{"formula": "ordered YSc₀.₅In₁.₅N₃", "sg": "C2", "case": "uniaxial [001] strain of +2.4%", "xc": "DFT-r2SCAN", "remark": "doubtful", "harmonic average of the effective mass of holes over crystal directions [mₑ]": 0.826}
{"formula": "Bi₂FeO₆Ru", "sg": "C2/m", "xc": "PET-OMat-S (machine-learned potential)", "remark": "without LO-TO splitting", "highest phonon wavenumber at q = 0 (without LO–TO splitting) [cm-1]": 633}
{"formula": "GaIn₂Sb₃", "sg": "Cc", "xc": "SevenNet-0 (machine-learned potential)", "ΔEf [eV atom⁻¹]": -0.1}
{"formula": "1T-SnSe2", "sg": "P-3m1", "case": "+0.5% uniaxial strain along [1-100]", "xc": "DFT (LDA)", "remark": "without LO-TO splitting", "highest phonon wavenumber at q = 0 (without LO–TO splitting) [cm-1]": 244}
{"formula": "FeGa₂Te₄", "sg": "P-42m", "case": "(001) plane strained biaxially by +2%", "xc": "DFT-PBEsol", "remark": "not the ground state", "strain along the (001) plane normal [%]": -2.104}
{"formula": "wolframite-type MgO₄W", "xc": "PBE0@PBE", "calculated minimum direct band gap [eV]": 5.921, "observed": "band gap 4.06 eV (wolframite, monoclinic)"}
{"formula": "CTi", "sg": "Fm-3m", "case": "keeping the VC lattice", "xc": "DFT (LDA)", "density of states at the Fermi energy [states/eV per atom]": 0.132}
{"formula": "AlTa₂Zr₃", "sg": "R32", "xc": "PW91", "mean density of states in a window of roughly ±0.2 eV centred on EF [states/eV per atom]": 1.073}
{"formula": "HfO₆Pb₂Sn", "sg": "P4/mmm", "xc": "DFT-PBEsol", "atomic volume [Å3/atom]": 14}
{"formula": "Zn2HfSnO6", "sg": "P21/c", "case": "+3% biaxial strain in the (010) plane, other dimensions held", "xc": "MACE-MPA-0 (machine-learned potential)", "strain energy per atom [meV/atom]": 24.39, "mean in-plane stress (negative in compression) [GPa]": 10.62}
{"formula": "O₇Sr₃Zr₂", "sg": "I4/mmm", "xc": "DFT-PBEsol", "ΔEf [eV atom⁻¹]": -3.2}
{"formula": "Pt₃Se₈V", "sg": "P-3m1", "case": "uniaxially strained by +2% along [1-100], zero transverse strain", "xc": "optB86b-vdW", "calculated Eg [eV]": 0.0}
{"formula": "InAl2P3", "sg": "P3m1", "case": "-2.4% biaxial strain in the (0001) plane", "xc": "DFT-PBE", "atomic volume [Å3/atom]": 22}
{"formula": "ordered Ga₀.₄Al₀.₆P₀.₆As₀.₄", "sg": "R3m", "case": "(0001) plane strained biaxially by +0.75%", "xc": "GFN1-xTB (tight binding)", "strain energy per atom [meV/atom]": 1.080, "mean in-plane stress (negative in compression) [GPa]": 1.027}
{"formula": "Nb3SnSe2S6", "case": "sheet, +1.5% biaxial strain in its plane", "xc": "DFT-PBEsol", "calculated Eg [eV]": 0.0}
{"formula": "AlF₆KNa₂", "sg": "Fm-3m", "xc": "DFT-r2SCAN", "remark": "doubtful: it includes the strain energy of another functional's geometry", "ΔEf [eV atom⁻¹]": -3.2}
{"formula": "CsI₃Sn", "sg": "Pm-3m", "case": "keeping the CsSnBr₃ lattice", "xc": "DFT-PBEsol", "bulk modulus K [GPa]": 40}
{"formula": "NbSb₂", "sg": "C2/m", "xc": "SevenNet-l3i5 (machine-learned potential)", "atomic volume [Å3/atom]": 23, "observed": "volume 22.25 Å³/atom (130 K, diffraction)"}
{"formula": "O₄SiTi", "sg": "Cmmm", "case": "uniaxial [001] strain of +1%", "xc": "DFT (LDA)", "strain energy per atom [meV/atom]": 1.298, "uniaxial stress σ (positive in tension) [GPa]": 4.651}
{"formula": "EuSrVO4", "sg": "I4mm", "xc": "DFT-PBEsol", "maximum spin magnetic moment on a single atom [Bohr magnetons]": 6.416}
{"formula": "PPbS₃", "case": "nanosheet", "xc": "optB86b-vdW", "VBM depth below vacuum [eV]": 6.3}
{"formula": "AlGa₃N₆Sc₂", "sg": "P3m1", "case": "uniaxial [0001] strain of -1%", "xc": "MACE-MPA-0 (machine-learned potential)", "atomic volume [Å3/atom]": 10}
{"formula": "ordered Mg₀.₅Zn₀.₅WO₄", "sg": "P2", "case": "(001) plane strained biaxially by -2%", "xc": "DFT-PBE", "atomic volume [Å3/atom]": 11}
{"formula": "MnCoTe2S2", "sg": "Pm", "case": "+2.4% biaxial strain in the (001) plane", "xc": "DFT-PBE", "remark": "doubtful", "mean density of states in a window of roughly ±0.2 eV centred on EF [states/eV per atom]": 0.659, "spin polarization near EF [%]": 17.55, "maximum spin magnetic moment on a single atom [Bohr magnetons]": 2.625, "strain energy per atom [meV/atom]": 8.498, "mean in-plane stress (negative in compression) [GPa]": 2.943}